In2AuCa (Cmcm), (001)-oriented surface, 11.3 Å thick / HISS+SOC (remark: doubtful: it includes the strain energy of another functional's geometry) / surface energy σ 1.07 J/m²
Bi2In2Au3 (C2/m), (110)-oriented surface, 12.2 Å thick / optB88-vdW / DOS within ~0.2 eV of E_F 0.408 states/eV per atom
tetragonal SrTiO3 (I4/mcm), Ta substituting for Sr, 1 in 8 / r²SCAN+rVV10 / substitutional energy 6.29 eV
ordered MoSe1.6Te0.4 (Cm), nanosheet, 1L / hybrid DFT (HSE06) / CBM depth below vacuum 3.69 eV
Zr4Mg3 (I4/mmm), (001)-oriented surface, 16.9 Å thick / DFT (LDA) (remark: doubtful: it includes the strain energy of another functional's geometry) / surface energy σ 0.92 J/m²
GaSc3Y2N6 (C2/m), (100)-oriented surface, 6.9 Å thick / HISS / ionization potential 3.74 eV
Ca2Pt3Sb (R-3m), neutral Ca-on-Sb antisite, 24-atom cell, from the pure elements / PET-OMat-S (machine-learned potential) / defect formation enthalpy ΔH_f 1.33 eV
Ruddlesden-Popper Ba2ZrO4 (I4/mmm), P substituting for O (next to 2 Zr), 1 in 20 / DFT (r2SCAN) / net spin magnetisation per cell 1 μB / largest single-site spin moment (m_max) 0.459 μB
Ga2Te4S (C2/m) / r²SCAN+D3(BJ) / D_calc 5.453 g/cm3 / ⟨d_NN⟩ 2.614 angstrom / cell parameter a 13.27 angstrom / length of lattice vector b 4.017 angstrom / c 9.578 angstrom / lattice parameter β (conventional cell) 125.5 deg
CaAg2SiSe4 (I222) / SevenNet-0 (machine-learned potential) / average volume per atom 24.9 Å³ per atom
MgCa4Sr (P4/mmm) / DFT (PBEsol) / stiffness matrix element C33 21.66 GPa / stiffness matrix element C44 14.15 GPa / Poisson's ratio (Voigt–Reuss–Hill average) 0.280 / longitudinal acoustic velocity (polycrystalline average) 4.018 km/s / transverse acoustic velocity v_T in polycrystalline form 2.220 km/s / elastic Debye temperature θ_D 217.0 K
delta-tungsten mononitride (P-6m2), As-for-N substitution (As_N), 1 of 18 replaced / DFT (r2SCAN) / DOS within ~0.4 eV of E_F 0.461 states/eV per atom
Na2RbCsSe2 (P4mm), neutral Na antisite on the Rb site (Na_Rb), 24-atom cell, μ_i = μ_i(pure element) / AM05 (remark: doubtful: it includes the strain energy of another functional's geometry) / defect formation enthalpy ΔH_f 0.58 eV
Y2AuZn7 (P-4m2), neutral Zn-on-Y antisite, 30-atom cell, from the pure elements / hybrid DFT (HSE06) (remark: doubtful: it includes the strain energy of another functional's geometry) / defect formation enthalpy ΔH_f 2.82 eV
PdIr2Si2 (P4/mbm), (100)-oriented surface, 10.5 Å thick / BLYP / computed E_g 0.00 eV
Ag2Mg4Ca (P42/mnm), neutral missing Mg atom (v_Mg), 28-atom cell, μ_i = μ_i(pure element) / optPBE-vdW (remark: doubtful: it includes the strain energy of another functional's geometry) / defect formation enthalpy ΔH_f 1.01 eV
molybdenum(IV) telluride (MoTe2) (P-6m2), nanosheet, 1L / rVV10 / CBM depth below vacuum 3.98 eV; vs experiment: MoTe2 (P63/mmc): electron affinity = 4.14 eV (film, 5.6 nm, UPS valence edge combined with the Tauc gap)
AlBa3Sb2SO8 (P-1), closely spaced dopants / DFT (r2SCAN) (remark: doubtful: the cells may differ in a second way, such as a distortion that only some of them made, so their differences needn't come from the stated change) / pair interaction energy (negative = attractive) -0.742 eV
Rh3V2 (Immm), (010)-oriented surface, 3.6 Å thick / HISS (remark: doubtful) / vacuum work function 4.35 eV
PtBa3As4 (Immm), neutral missing Ba atom (v_Ba) (8-fold site), 40-atom cell, μ_i = μ_i(pure element) / r²SCAN+D3(BJ) (remark: doubtful) / defect formation enthalpy ΔH_f 3.77 eV
Al4Mo (I4/m) / optB88-vdW / DOS within ~0.2 eV of E_F 0.513 states/eV per atom
AlFeRu2 (R-3m) / rev-vdW-DF2 / DOS within ~0.4 eV of E_F 0.760 states/eV per atom / largest single-site spin moment (m_max) 2.651 μB
Al2Mg6Sr (P4/mmm), neutral missing Mg atom (v_Mg) (site 1 of 3), 72-atom cell, μ_i = μ_i(pure element) / r²SCAN+rVV10 / defect formation enthalpy ΔH_f 1.06 eV
NdSF (P4/nmm), (100) surface, 3.9 Å film / hybrid DFT (HSE06) / magnetization M 1.00 μ_B/atom